formula; space group; system; theory; remark; energy of formation [eV/atom]; measured
rhombohedral PbBi2SnO6; No. 146; -; PW91; doubtful: it includes the strain energy of another functional's geometry; -1.2; -
monoclinic ordered Si0.5Ge0.5; No. 8; -; LDA; doubtful: it includes the strain energy of another functional's geometry; 0.0; -
monoclinic TiPtS4; No. 10; -; MACE-MPA-0+D3(BJ) (machine-learned potential); -; -0.8; -
cubic CoRh2; No. 225; -; r²SCAN; doubtful: it includes the strain energy of another functional's geometry; 0.4; -
rhombohedral KPt2S3; No. 166; -; GGA-PBEsol; -; -0.7; -
cubic HfPtSi; No. 216; -; PET-OMAD-S+D3(BJ) (machine-learned potential); -; -1.0; -
rhombohedral In3GaAs2Sb2; No. 160; -; r2SCAN+D3(BJ); doubtful: it includes the strain energy of another functional's geometry; -0.3; -
CaOs4Sb12 skutterudite; -; -; PET-OMAD-S (machine-learned potential); -; -0.1; -
hexagonal Mg6LuSc; No. 187; -; rVV10; -; 0.0; -
MgZnTe2; P3m1; -; PET-OMat-S+D3(BJ) (machine-learned potential); -; -0.6; -
monoclinic HfNbO4; No. 4; -; r²SCAN; -; -3.3; -
monoclinic GaInB2N4; No. 8; -; SevenNet-0 (machine-learned potential); -; -0.2; -
orthorhombic ordered Hf0.5Ti0.5B; No. 26; -; PET-MAD-S 1.6 (machine-learned potential); -; -0.9; -
monoclinic CrMnV2O7; No. 5; -; LDA; -; -2.5; -
monoclinic RuNiSi2; No. 4; -; GGA-PBE; doubtful: it includes the strain energy of another functional's geometry; -0.6; -
cubic CaMg4Y; No. 216; -; MACE-MPA-0 (machine-learned potential); -; -0.1; -
BeZn2Se3; Immm; -; GGA-PBEsol; -; -0.4; -
Nb4Te3; R-3m; -; LDA; -; 0.1; -
wurtzite InP; -; -; r²SCAN; doubtful: it includes the strain energy of another functional's geometry; -0.4; InP (F-43m): formation enthalpy -75 kJ/mol, or -0.39 eV/atom (298 K, thermochemical tables)
monoclinic GaBiTe4; No. 10; -; MACE-MPA-0 (machine-learned potential); doubtful: it includes the strain energy of another functional's geometry; -0.1; -
monoclinic ordered Mg0.5Zn0.5O; No. 8; -; SevenNet-0 (machine-learned potential); -; -2.1; -
orthorhombic Cs2AgAuI3Cl3; No. 38; Amm2 ordering, 67% unlike pairs; PET-OMat-S+D3(BJ) (machine-learned potential); -; -1.1; -
tetragonal ScCr4As2; No. 136; -; GGA-PBE; -; -0.3; -
rhombohedral RuNi3Si4; No. 146; -; GGA-PBEsol; -; -0.6; -